Calculated properties

formula & symmetry & case & method & remark & result & measured \\
\hline
Pb2CdSSe2 & I4mm & -1.6% biaxial strain in the (001) plane & hybrid DFT (HSE06) & doubtful & calculated lowest direct bandgap 1.238 eV & - \\
NbF$_{5}$ (niobium pentafluoride) & P4/n, #85 & - & rev-vdW-DF2 & - & atomic volume 13.9 Å³ per atom & NbF5 (C2/m): volume 14.72 Å³/atom (diffraction) \\
SrPbIn$_{2}$Al$_{2}$Te$_{8}$ & P422, #89 & - & DFT (r2SCAN) & - & electron band mass 0.19 m0 & - \\
Hf$_{6}$Ga$_{2}$C & P4/mmm, #123 & - & vdW-DF-cx & - & mean density of states in a window of roughly ±0.2 eV centred on E$_{F}$ 0.754 states/eV per atom & - \\
Ag2MgGeS2Se2 & Fmm2 & - & DFT (r2SCAN) & - & calculated lowest direct bandgap 0.827 eV & - \\
WO$_{2}$Br$_{2}$ (tungsten dioxydibromide) & P4/mmm, #123 & - & DFT (r2SCAN) & - & ρ$_{calc}$ 4.967 g/cm3; mean nearest-neighbour (NN) spacing 2.125 Å; lattice constant a 3.791 Å; lattice constant c 8.740 Å; average W-site bond length (4 nearest neighbors) 1.895 Å & - \\
Au$_{8}$In$_{2}$SnPbSb$_{4}$ & Cmmm, #65 & +3% shear strain between [100] and [010] & DFT (r2SCAN) & - & mean nearest-neighbour (NN) spacing 2.825 Å; smallest first-neighbour distance of indium 2.779 Å; longest In–X distance (X = first-shell neighbor) 2.868 Å & - \\
HfCu$_{2}$Zn & P4/mmm, #123 & - & MACE-MPA-0 (machine-learned potential) & - & compression modulus 90 GPa & - \\